DFT results

NiCu3 (Pmmm) | PET-OMat-S (machine-learned potential) | cell volume per atom: 11 Å^3/atom
TiGe2O6 (C2) | rigid-ion Morse (force field) | cell volume per atom: 18 Å^3/atom
orthorhombic tridymite (SiO2) (C2221) | PBEsol | cell volume per atom: 15 Å^3/atom [experiment: volume = 15.08 Å³/atom (diffraction)]
Cs2LiGaF6 (P-3m1) | r2SCAN | cell volume per atom: 17 Å^3/atom [experiment: volume = 17.20 Å³/atom (diffraction)]
wurtzite GaN | PW91 | cell volume per atom: 12 Å^3/atom [experiment: volume = 11.52 Å³/atom (diffraction)]
MnSb (P63/mmc) | PBEsol | cell volume per atom: 19 Å^3/atom [experiment: volume = 21.57 Å³/atom (diffraction)]
Ag2S (Cmcm) | PBEsol | cell volume per atom: 19 Å^3/atom [experiment: Ag2S (P21/c): volume = 17.97 Å³/atom (diffraction)]
ScSb3Se2Te4 (Pm) | rev-vdW-DF2 | cell volume per atom: 31 Å^3/atom
BeZn5 (R32) | PBEsol | cell volume per atom: 13 Å^3/atom
C54 TiSi2 (Fddd) | PBEsol | cell volume per atom: 14 Å^3/atom [experiment: volume = 14.14 Å³/atom (diffraction)]
Mg2Sc2AlGaO8 (Pm) | SevenNet-l3i5 (machine-learned potential) | cell volume per atom: 11 Å^3/atom
LuInO3 (C2/m) | MACE-MPA-0 (machine-learned potential) | cell volume per atom: 14 Å^3/atom
Zn2Zr4NiPdIn2 (Amm2) | SevenNet-l3i5 (machine-learned potential) (remark: doubtful: it relaxed to a cell whose proportions differ from the given one's by over 8%) | cell volume per atom: 19 Å^3/atom
Ag5Cl3IBr (Imm2) | GFN1-xTB (tight binding) | cell volume per atom: 24 Å^3/atom
MnP-type NiSi (Pnma) | PBE | cell volume per atom: 12 Å^3/atom [experiment: volume = 12.10 Å³/atom (diffraction)]
ilmenite-type LiTaO3 (R-3) | vdW-DF2 | cell volume per atom: 12 Å^3/atom [experiment: LiTaO3 (R3c): volume = 10.56 Å³/atom (diffraction)]
Al3BAs4 (P3m1) | MACE-MPA-0 (machine-learned potential) | cell volume per atom: 21 Å^3/atom
BaSrTiSnO6 (Pmmm) | rigid-ion Morse (force field) | cell volume per atom: 13 Å^3/atom
Ti2MoWSi8 (C222) | PET-OMAD-S (machine-learned potential) | cell volume per atom: 14 Å^3/atom
FeB-type HfSi (Pnma) | MACE-MPA-0 (machine-learned potential) | cell volume per atom: 17 Å^3/atom [experiment: volume = 16.97 Å³/atom (diffraction)]
ordered In0.5Al0.5N (P3m1) | PW91 | cell volume per atom: 13 Å^3/atom
orthorhombic BaCl2 (Pnma) | PET-OMat-S (machine-learned potential) | cell volume per atom: 31 Å^3/atom [experiment: volume = 29.24 Å³/atom (diffraction)]
ordered Cd0.5Zn0.5Te (R3m) | PBEsol | cell volume per atom: 31 Å^3/atom
ScInSi2O7 (C2) | LDA | cell volume per atom: 11 Å^3/atom